Simulation summary

Within DFT-PBE, Ca1 Cr2 Ga9 (P6/mmm, No. 191) is found to have a lattice parameter a of 8.623 angstrom and a c-axis length of 3.239 angstrom. V2PdAu (P4/mmm) was studied in HSEsol, where its volume per atom equals 14.0 Å3/atom. Cr3Ge (Pm-3n) (+1% uniaxial strain along [111]) was studied in mBEEF, where its volume per atom equals 11.5 Å3/atom. BaAuZn (Cmcm) was studied in DFT-r2SCAN, where its D<sub>calc</sub> equals 7.921 g/cm³, its mean NN distance equals 2.933 angstrom, its lattice parameter a equals 4.638 angstrom, its lattice constant b equals 7.958 angstrom, its c-axis length equals 9.081 angstrom and its average of the 16 shortest interatomic distances from the Ba site equals 3.769 angstrom. Within DFT-r2SCAN, Ce1 Ga1 O3 (Pm-3m, No. 221) is found to have a magnetic moment of 0.20 μB per atom. Ge1 S2 (I-42d, No. 122) was studied in DFT-PBEsol, where its volume per atom equals 23.5 Å3/atom. Experiment gives Ge1 S2 (I-42d) a volume of 22.88 Å³/atom (diffraction). B4 Co1 Fe2 La2 Pt1 (C222, No. 21) was studied in vdW-DF3-opt1, where its density of states within about 0.2 eV of the Fermi energy equals 0.497 states/eV per atom. In2 O6 Sr3 (I4/mmm, No. 139) (under biaxial strain of +1.5% in the (001) plane) was studied in HLE16, where its effective mass of electrons equals 0.39 m_e. As2 Sr3 (P-3m1, No. 164) was studied in DFT-r2SCAN (remark: doubtful: it relaxed to a cell whose proportions differ from the given one's by over 8%), where its min. optical phonon freq. at Γ (imag. as negative) equals 84.42 cm^-1. Within BEEF-vdW, Ga1 Mn4 Si3 Sr2 (Amm2, No. 38) (remark: doubtful: it includes the strain energy of another functional's geometry) is found to have an enthalpy of formation of -0.25 eV atom⁻¹. Within rVV10, Ni1 O2 (Fm-3m, No. 225) is found to have a density of states within about 0.2 eV of the Fermi energy of 0.838 states/eV per atom, a ⟨v<sub>F</sub>⟩ of 2.479 10⁵ m/s and a total energy with respect to the P-3m1 structure of 427.1 meV atom⁻¹. Zr4PSe5 (C2/m) (+1.6% biaxial strain in the (001) plane) was studied in r2SCAN+D3(BJ)-ATM+SOC, where its density of states within about 0.2 eV of the Fermi energy equals 0.349 states/eV per atom.